compound & space group & system & functional & remark & result & expt. \\
\hline
β-lithium aluminide & - & +3% uniaxial strain along [111] & GGA-PBE & - & DOS near E_F (about ±0.2 eV) 0.178 states/eV per atom; mean Fermi speed 5.780 10⁵ m/s & - \\
bcc metallic lithium & - & at 2 GPa & r²SCAN & - & DOS near E_F (about ±0.2 eV) 0.424 states/eV per atom; mean Fermi speed 9.237 10⁵ m/s & - \\
tetragonal CHfN3V3 & P4mm & - & GGA-PBEsol & - & DOS near E_F (about ±0.2 eV) 0.763 states/eV per atom; Hill shear modulus 165.3 GPa; Young's modulus (Voigt–Reuss–Hill average) 415.9 GPa; elastic stiffness c11 535.8 GPa; elastic stiffness c12 235.1 GPa; elastic stiffness c13 129.6 GPa & - \\
fcc copper & - & at 3 GPa & PW91 & - & DOS near E_F (about ±0.2 eV) 0.299 states/eV per atom; mean Fermi speed 11.03 10⁵ m/s; direction-averaged Drude plasma frequency 9.026 eV; ρ_0λ averaged over transport directions 6.695 10⁻¹⁶ Ω m² & Cu (Fm-3m) at ambient pressure: plasma energy = 8.9 eV \\
α-titanium & - & +1.6% biaxial strain in the (0001) plane & AM05 & - & DOS near E_F (about ±0.2 eV) 1.096 states/eV per atom; mean Fermi speed 2.676 10⁵ m/s; direction-averaged Drude plasma frequency 3.949 eV; ħω_p,ab 3.998 eV; c-axis Drude plasma frequency 3.850 eV; ρ_0λ averaged over transport directions 11.37 10⁻¹⁶ Ω m² & unstrained Ti (P63/mmc): plasma energy = 2.52 eV (Drude fit by eye to infrared optical constants) \\
cubic lanthanum dihydride & - & +1% biaxial strain in the (001) plane & GGA-PBEsol & - & DOS near E_F (about ±0.2 eV) 0.321 states/eV per atom; mean Fermi speed 5.035 10⁵ m/s; direction-averaged Drude plasma frequency 3.910 eV; ħω_p,ab 3.867 eV; c-axis Drude plasma frequency 3.994 eV; ρ_0λ averaged over transport directions 16.90 10⁻¹⁶ Ω m² & LaH2 (Fm-3m): plasma energy = 3.88 eV (film, ellipsometry) \\
rock-salt NbC & Fm-3m & +1.6% biaxial strain in the (111) plane, other dimensions held & GGA-PBEsol & - & DOS near E_F (about ±0.2 eV) 0.372 states/eV per atom; mean Fermi speed 7.949 10⁵ m/s; direction-averaged Drude plasma frequency 7.388 eV; ħω_p,ab 7.349 eV; c-axis Drude plasma frequency 7.468 eV; ρ_0λ averaged over transport directions 7.252 10⁻¹⁶ Ω m² & - \\
orthorhombic AlMo3 & Immm & - & GGA-PBEsol & - & DOS near E_F (about ±0.2 eV) 0.736 states/eV per atom; mean Fermi speed 3.879 10⁵ m/s; Hill shear modulus 104.4 GPa; Young's modulus (Voigt–Reuss–Hill average) 272.0 GPa; direction-averaged Drude plasma frequency 4.838 eV; ρ_0λ averaged over transport directions 9.910 10⁻¹⁶ Ω m² & - \\
cubic AuIn2 & Fm-3m & +2% uniaxial strain along [110], other dimensions held & GGA-PBE & - & DOS near E_F (about ±0.2 eV) 0.352 states/eV per atom; mean Fermi speed 11.34 10⁵ m/s; E_strain 2.274 meV atom⁻¹; uniaxial stress σ (positive in tension) 1.438 GPa & - \\
rutile-type iridium dioxide & - & at 1.5 GPa & LDA & - & DOS near E_F (about ±0.2 eV) 0.448 states/eV per atom & - \\
trigonal Al3Pt2 & P-3m1 & +1% uniaxial strain along [0001], other dimensions held & LDA & - & DOS near E_F (about ±0.2 eV) 0.172 states/eV per atom & - \\
body-centered tetragonal indium & - & - & GGA-PBE & - & DOS near E_F (about ±0.2 eV) 0.469 states/eV per atom; mean Fermi speed 14.35 10⁵ m/s & - \\
hexagonal tantalum diboride & - & - & GGA-PBE & - & DOS near E_F (about ±0.2 eV) 0.346 states/eV per atom; mean Fermi speed 8.558 10⁵ m/s & - \\
LaIn3 & Pm-3m & - & r²SCAN & - & DOS near E_F (about ±0.2 eV) 0.500 states/eV per atom & - \\
rhombohedral antimony & - & -0.5% uniaxial strain along [1-100] & GGA-PBEsol & doubtful & DOS near E_F (about ±0.2 eV) 0.085 states/eV per atom & - \\
tetragonal ordered Zr0.25Ti0.25Hf0.5N & I-4m2 & - & GGA-PBEsol & - & DOS near E_F (about ±0.2 eV) 0.348 states/eV per atom; Hill shear modulus 170.4 GPa; Young's modulus (Voigt–Reuss–Hill average) 424.7 GPa; elastic stiffness c11 610.1 GPa; elastic stiffness c12 116.7 GPa; elastic stiffness c13 113.5 GPa & - \\
body-centered cubic sodium & - & - & PBEsol+SOC & - & DOS near E_F (about ±0.2 eV) 0.457 states/eV per atom; mean Fermi speed 10.65 10⁵ m/s & - \\
Zr2HfC & P63/mmc & on the lattice of Zr2RuC & WC & - & DOS near E_F (about ±0.2 eV) 0.394 states/eV per atom & - \\
hexagonal CuPt & P-6m2 & - & r²SCAN & doubtful & DOS near E_F (about ±0.2 eV) 0.396 states/eV per atom & - \\
Cu2Al3 & P-3m1 & - & GGA-PBE & - & DOS near E_F (about ±0.2 eV) 0.257 states/eV per atom & - \\
rock-salt ScSb & Fm-3m & - & GGA-PBE & - & DOS near E_F (about ±0.2 eV) 0.180 states/eV per atom; mean Fermi speed 6.580 10⁵ m/s; Hill shear modulus 36.10 GPa; Young's modulus (Voigt–Reuss–Hill average) 91.72 GPa; elastic stiffness c11 153.0 GPa; elastic stiffness c12 23.35 GPa & - \\
tetragonal Ge2Pd2Sr & I4/mmm & - & r²SCAN & - & DOS near E_F (about ±0.2 eV) 0.525 states/eV per atom & - \\
tetragonal IrSi3Zr & I4mm & - & GGA-PBEsol & - & DOS near E_F (about ±0.2 eV) 0.404 states/eV per atom; Hill shear modulus 35.69 GPa; Young's modulus (Voigt–Reuss–Hill average) 99.71 GPa; elastic stiffness c11 187.9 GPa; elastic stiffness c12 155.7 GPa; elastic stiffness c13 121.5 GPa & - \\
hexagonal beryllium & P6_3/mmc & +2.4% uniaxial strain along [0001], other dimensions held & PBE+D3(BJ) & - & DOS near E_F (about ±0.2 eV) 0.051 states/eV per atom & - \\
tetragonal ordered Ta0.5Nb0.5C & P4/mmm & - & GGA-PBEsol & - & DOS near E_F (about ±0.2 eV) 0.332 states/eV per atom; mean Fermi speed 8.660 10⁵ m/s; Hill shear modulus 209.2 GPa; Young's modulus (Voigt–Reuss–Hill average) 519.0 GPa; elastic stiffness c11 593.7 GPa; elastic stiffness c12 253.0 GPa & - \\
trigonal AlNi & P-3m1 & - & LDA & - & DOS near E_F (about ±0.2 eV) 0.659 states/eV per atom; mean Fermi speed 3.891 10⁵ m/s & - \\
hexagonal In2Ni3Pd & P-6m2 & - & GGA-PBEsol & - & DOS near E_F (about ±0.2 eV) 0.861 states/eV per atom; Hill shear modulus 44.69 GPa; Young's modulus (Voigt–Reuss–Hill average) 120.8 GPa; elastic stiffness c11 204.6 GPa; elastic stiffness c12 126.0 GPa; elastic stiffness c13 80.93 GPa & - \\
Tc & Fm-3m & - & r²SCAN & - & DOS near E_F (about ±0.2 eV) 1.040 states/eV per atom; mean Fermi speed 7.074 10⁵ m/s; Hill shear modulus 143.8 GPa; Young's modulus (Voigt–Reuss–Hill average) 374.8 GPa; elastic stiffness c11 454.2 GPa; elastic stiffness c12 249.9 GPa & Tc (hcp, P63/mmc): shear modulus = 123 GPa (polycrystal, 298 K), Young's modulus = 322 GPa (polycrystal, 298 K) \\
C54-titanium disilicide & - & -1.5% uniaxial strain along [010] & LDA & - & DOS near E_F (about ±0.2 eV) 0.351 states/eV per atom; E_strain 3.278 meV atom⁻¹; uniaxial stress σ (positive in tension) -5.362 GPa & - \\
tetragonal Al5Ta3 & P4/mmm & - & PW91 & - & DOS near E_F (about ±0.2 eV) 0.438 states/eV per atom & - \\
tetragonal Cd3S4Sn & P4/mmm & - & revPBE & - & DOS near E_F (about ±0.2 eV) 0.103 states/eV per atom & - \\
cubic potassium metal & Im-3m & -2.4% biaxial strain in the (110) plane & r²SCAN & - & DOS near E_F (about ±0.2 eV) 0.699 states/eV per atom; mean Fermi speed 8.930 10⁵ m/s; direction-averaged Drude plasma frequency 4.285 eV; ρ_0λ averaged over transport directions 22.52 10⁻¹⁶ Ω m²; E_strain 1.635 meV atom⁻¹; mean biaxial stress (tension positive) -0.157 GPa & unstrained K (Im-3m): plasma energy = 3.84 eV (300 K, extrapolated from infrared, Drude fit from infrared) \\